hexagonal ordered W0.5Mo0.5S2 (No. 187), -3% strain applied along the [11-20] axis by GFN1-xTB (tight binding) (remark: doubtful: it relaxed to a cell whose proportions differ from the given one's by over 8%) → energy difference ΔE with respect to the unstrained lattice 8.851 meV per atom, uniaxial stress (tension positive) -5.685 GPa
rhombohedral ordered Mg0.4Cd0.6Se (No. 166), +1.8% [1-100]/[11-20] shear strain by PBEsol → energy difference ΔE with respect to the unstrained lattice 0.811 meV per atom, shear stress 0.670 GPa
hexagonal LuInGa (No. 187) by PBEsol (remark: without LO-TO splitting) → top zone-centre optical mode 200 cm⁻¹
tetragonal Sr2ScO4 (No. 139) by PBEsol → c44 38.65 GPa, polycrystalline Poisson's ratio ν (Hill average) 0.297, longitudinal wave speed cL in a polycrystal 6.221 km s⁻¹, aggregate shear-wave velocity VS 3.340 km s⁻¹, θD^el 453.5 K
rhombohedral YTiBr6 (No. 146) by rVV10 → density of states N(E) averaged over approximately EF ± 0.4 eV 0.466 states/eV per atom, DOS spin polarization near EF 94.61 %, maximum phonon frequency at Γ (simulation cell) 250.6 cm⁻¹, maximum atom-resolved spin moment 0.887 Bohr magnetons
orthorhombic ZrRh (No. 62) by r2SCAN → density of states N(E) averaged over approximately EF ± 0.2 eV 0.478 states/eV per atom
rhombohedral Hg4Mg3Se2Te5 (No. 160) by HSE06 → V/N 33 Å3/atom
monoclinic ordered Ta0.5Nb0.5OBr2I (No. 8), +0.8% strain applied along the [001] axis by r²SCAN+D3(BJ) (remark: without LO-TO splitting) → top zone-centre optical mode 413 cm⁻¹
Ba2AuSb (Amm2) by HSE06 (remark: doubtful: it includes the strain energy of another functional's geometry) → total energy with respect to the Fm-3m structure 60.96 meV per atom
zinc-blende BP (F-43m) by PBEsol → directionally averaged lattice thermal conductivity κL at room temperature 493.3 W m-1 K-1, mean κ_lat of the monoisotopic crystal at room temperature 550.8 W m-1 K-1 [experimental value: thermal conductivity 500 W/(m K) (cubic, 298 K)]
tetragonal Sc2SbSe (No. 123) by PBEsol → V/N 22 Å3/atom
trigonal Ge2BO3Br (No. 150) by r2SCAN (remark: doubtful) → electron band mass 1.16 m0
WC-type zirconium monotelluride, +1.5% strain applied along the [11-20] axis by OFR2 → V/N 24 Å3/atom [experimental value: unstrained ZrTe (P-6m2): volume 23.68 Å³/atom (diffraction)]
trigonal InSnSb (No. 156), -0.75% strain applied along the [0001] axis by LAK (remark: doubtful) → mean Fermi velocity ⟨vF⟩ 7.412 10⁵ m/s
monoclinic NaAsH2 (No. 8) by PBEsol → mass per unit volume 2.559 g/cm^3, average nearest-neighbor distance 1.803 Å, unit-cell edge length a 7.638 Å, unit-cell edge length b 4.902 Å, unit-cell edge length c 4.054 Å, conventional unit cell angle β 121.3 degrees
monoclinic Sb2BiPTe2Se4 (No. 8) by LDA → V/N 27 Å3/atom
triclinic ordered Au5Sn0.5Ge0.5 (No. 2) by LDA → ΔHf 0.0 eV atom⁻¹
hexagonal Ni6CoSb (No. 187) by SevenNet-l3i5 (machine-learned potential) → bulk modulus K 199 GPa
MnFe2Rh (I4/mmm) by MACE-MPA-0 (machine-learned potential) → V/N 13 Å3/atom
tetragonal FePtNi (No. 107), biaxial ε∥ = +1.6%, (110) plane by LDA → density of states N(E) averaged over approximately EF ± 0.2 eV 0.927 states/eV per atom, mean Fermi velocity ⟨vF⟩ 3.587 10⁵ m/s, DOS spin polarization near EF -30.61 %, maximum atom-resolved spin moment 2.601 Bohr magnetons, energy difference ΔE with respect to the unstrained lattice 5.329 meV per atom, mean in-plane stress σ∥ (positive = tensile) 4.284 GPa
orthorhombic CsHg2 (No. 74) by PET-OMat-S (machine-learned potential) (remark: doubtful: it relaxed to a cell whose proportions differ from the given one's by over 8%) → V/N 42 Å3/atom
hexagonal Zr3Ir2CuAl3 (No. 189) by r2SCAN → V/N 17 Å3/atom
tetragonal MgScNO (No. 123) by r²SCAN+rVV10 → V/N 11 Å3/atom
orthorhombic strontium trisulfide (SrS3) (No. 41) by PBEsol → theoretical bandgap 0.9 eV
orthorhombic Sr2IrRuFe2Ge4 (No. 21) by MACE-MPA-0 (machine-learned potential) → bulk modulus K 71 GPa
orthorhombic barium tetrafluorostannate (BaSnF4) (No. 38), fixed BaGeF4 cell by PBEsol+D3 → theoretical direct gap Eg,dir 4.154 eV
LiNbO3-type MgTiO3 (R3c) by PBEsol → orientationally averaged electronic relative permittivity εr,∞ 5.146, n_avg (long-wavelength limit, mean over directions) 2.268, signed birefringence (nε − nω) -0.115 [experimental value: MgTiO3 (geikielite (hexagonal), R-3): refractive index 2.19 (mean index)]
rhombohedral Ca2LaTaO6 (No. 148), biaxial ε∥ = -1.6%, (0001) plane by HSE06 → theoretical bandgap 5.3 eV
cubic LiTeF6 (No. 225), fixed AgTeF6 cell by HSEsol → density of states N(E) averaged over approximately EF ± 0.2 eV 0.483 states/eV per atom
tetragonal TiNb2Ni2Ru (No. 139) by HSE12s (remark: doubtful: the cell and its end members may not have kept one structure) → TiNb2Ru3–TiNb2Ni3 mixing energy (P4/mmm endmembers as reference) -15.57 meV per atom
CsCl-type CoFe, biaxial ε∥ = -2.4%, (110) plane by r²SCAN-L → total magnetic moment per atom 2.3 μB per atom [experimental value: unstrained CoFe (CuZn type, Pm-3m): saturation moment per atom 2.35 μB (0 K, ordered state)]
RhCu2 (C2/m) by HSE06 → density of states N(E) averaged over approximately EF ± 0.2 eV 0.608 states/eV per atom